Simulation summary

[DFT-PBE] PbCu2SiSe4 in I-4: theoretical lowest direct band-gap energy E_dir = 1.113 eV
[HSE03] wurtzite Si0.5Ge0.5 in P6_3mc, ε_[0001] = -2.4%, uniaxial: theoretical lowest direct band-gap energy E_dir = 0.602 eV
[DFT-PBE] AlGa2YN4 in Pm, ε_biax = +1.6% in the (001) plane: theoretical lowest direct band-gap energy E_dir = 1.858 eV
[HSE06@PBE] tetragonal Ru2Ge3, ε_biax = +0.75% in the (001) plane: theoretical lowest direct band-gap energy E_dir = 0.746 eV [observed: unstrained Ru2Ge3 (tetragonal (high-temperature), P-4c2): band gap 0.34 eV (high-temperature phase, from resistivity, resistivity vs temperature)]
[HSE06@PBE] buetschliite (CaK2C2O6), ε_[1-100] = +4.5%, uniaxial: theoretical lowest direct band-gap energy E_dir = 6.482 eV
[DFT-PBE] AlSb: theoretical lowest direct band-gap energy E_dir = 1.488 eV [observed: smallest direct gap 2.3 eV]
[DFT-PBE] Ge5CSi10 in P1 (remark: doubtful: the gap is so narrow that the bands may be crossed or inverted): theoretical lowest direct band-gap energy E_dir = 0.112 eV
[HSEsol] ordered Mg0.25Cd0.75S in Amm2, ε_[001] = -4.5%, uniaxial: theoretical lowest direct band-gap energy E_dir = 2.310 eV
[PBE+D3(BJ)] Al4PAs3 in Pm, on the lattice of Ga4PAs3: theoretical lowest direct band-gap energy E_dir = 1.755 eV
[DFT (LDA)] W4S5Se3 in P3m1, -3% biaxial strain in the (0001) plane: theoretical lowest direct band-gap energy E_dir = 1.567 eV
[GW (G0W0 from PBE)] MoWS3Te in P3m1, ε_biax = -1.5% in the (0001) plane: theoretical lowest direct band-gap energy E_dir = 1.538 eV
[PBE0] MgZn4S5 in R3m: theoretical lowest direct band-gap energy E_dir = 4.152 eV
[GLLB-SC] Ga2InN3 in P6_3mc, ε_biax = -1.5% in the (0001) plane: theoretical lowest direct band-gap energy E_dir = 1.194 eV
[HSE06@PBE] ordered In0.25Ga0.75S in P3m1, constrained to the InGa3Se4 lattice: theoretical lowest direct band-gap energy E_dir = 1.357 eV
[SCAN] ordered ZnS0.5Te0.5 in P3m1, pressure: 1.5 GPa: theoretical lowest direct band-gap energy E_dir = 0.608 eV
[GW (G0W0 from PBE)] Al3Ga3AsP5 in P1: theoretical lowest direct band-gap energy E_dir = 2.282 eV